Computed values

Compound; Space group; Theory; Result; experiment
Al2WO6; P-31m, #162; r2SCAN+U; "ρ 6.62 g/cm3; energy relative to the most stable decomposition products 27 meV atom⁻¹"; -
BaScAlTe4; I-4; DD-r2SCANH with spin-orbit coupling; calculated electronic band gap 2.37 eV; -
CoGeMo2Se6; P1, #1; r2SCAN+rVV10; "ρ 6.17 g/cm3; energy relative to the most stable decomposition products 53 meV atom⁻¹; atomization energy per atom 4.26 eV/atom"; -
NiFeO(PO4); Pnma, #62; r2SCAN+U; volume 10.8 A^3/atom; volume 10.75 Å³/atom (diffraction)